Computed values

formula & space group & case & measured & method & remark & result \\
\hline
W3Cr2N5 (tungsten chromium nitride) & P-6m2 & neutral Cr monovacancy, supercell of 40 atoms & - & DFT (r2SCAN) & doubtful & largest spin moment on one atom 2.269 μB \\
UWB4 (uranium tungsten boride) & Cmmm & - & - & hybrid DFT (HSE06) & doubtful & largest spin moment on one atom 1.562 μB \\
CrSeBr & P3m1 & free-standing 2D crystal, thickness of 3 layers & - & rVV10 & - & largest spin moment on one atom 3.020 μB; magnetocrystalline anisotropy (positive for an easy axis) -0.014 meV/atom; magnetocrystalline anisotropy per area of the film (positive for an easy axis) -0.175 mJ/m²; orbital moment of the most magnetic element 0.003 μB \\
Cr2InCl6 & P-31m & (11-20) surface, 12.4 Å film & - & DFT (LDA) & - & largest spin moment on one atom 3.923 μB \\
intermetallic CoPd & P3m1 & - & CoPd (alloy, Fm-3m): ordered moment = 2 μB (for Co, neutron diffuse scattering) & BEEF-vdW & - & largest spin moment on one atom 1.983 μB \\
CrGaInScO6 & R3 & - & - & LDA+U & - & largest spin moment on one atom 2.826 μB \\
MnSn & P6/mmm & (10-11) surface, 4.2 Å film & - & DFT-PBEsol & - & largest spin moment on one atom 3.367 μB \\
orthorhombic EuF3(100) surface & - & 9.9 Å thick & - & DFT-PBEsol & - & largest spin moment on one atom 5.984 μB \\
U2PN2(10-11) surface & P-3m1 & 5.8 Å thick & - & DFT-PBEsol & doubtful & largest spin moment on one atom 1.222 μB \\
LaCoO3 (lanthanum cobalt oxide) & Pnma & (100) surface plane, 10.6 Å thick & - & hybrid DFT (HSE06) & - & largest spin moment on one atom 1.892 μB \\
Rb2LiCrI6 (rubidium lithium chromium iodide) & P-3m1 & - & - & hybrid DFT (HSE06) & - & largest spin moment on one atom 3.282 μB \\
melilite-type CuBa2Ge2O7 & - & - & - & DFT (r2SCAN) & - & largest spin moment on one atom 0.694 μB \\
SrRhCoO6 (strontium rhodium cobalt oxide) & P312 & - & - & HSE12s & - & largest spin moment on one atom 1.051 μB \\
TiIrCoSi (titanium iridium cobalt silicide) & F-43m & - & - & r²SCAN+rVV10 & not the ground state & largest spin moment on one atom 1.650 μB \\
ilmenite-type TiZnO3 & R-3 & substitutional Re impurity at the Ti site, substituted fraction x = 1/8 & - & DFT-PBEsol & doubtful: differences from other cells or methods may come from unequal k-meshes, smearings or other settings & largest spin moment on one atom 1.389 μB \\
BaCu3O4 & Cmmm & - & - & r²SCAN+D4 & - & largest spin moment on one atom 0.567 μB \\
SrNiF4 (strontium nickel fluoride) & - & (010)-cut slab, ~7 Å thick, indexed on the ordered crystal's axes, outermost F replaced by H & - & vdW-DF-cx & - & largest spin moment on one atom 1.558 μB \\
Pt2V2SSe7 & Pm & - & - & HSE12 & - & largest spin moment on one atom 1.351 μB \\
alpha″-Fe8N(101) surface & - & 4.1 Å thick & - & HISS & - & largest spin moment on one atom 3.285 μB \\
Rb2NaMnH6 (rubidium sodium manganese hydride) & P-3m1 & (11-20) surface plane, 11.9 Å thick & - & hybrid DFT (HSE06) & doubtful: two programs disagree under PBEsol & largest spin moment on one atom 1.769 μB \\
CuGdOSe(100) surface & P4/nmm & 5.8 Å thick & - & hybrid DFT (HSE06) & - & largest spin moment on one atom 6.931 μB \\
β-FeBiO3(001) surface & Pnma & 10.7 Å thick & - & hybrid DFT (HSE06) & not the ground state & largest spin moment on one atom 4.061 μB \\
intermetallic Ni5Cu4 & I4/mmm & - & - & DFT-PBEsol & doubtful & largest spin moment on one atom 0.122 μB \\
CuY2S2Te2O14 & P-1 & substitutional Se impurity at the S site, substituted fraction x = 1/6 & - & DFT-PBEsol & - & largest spin moment on one atom 0.615 μB \\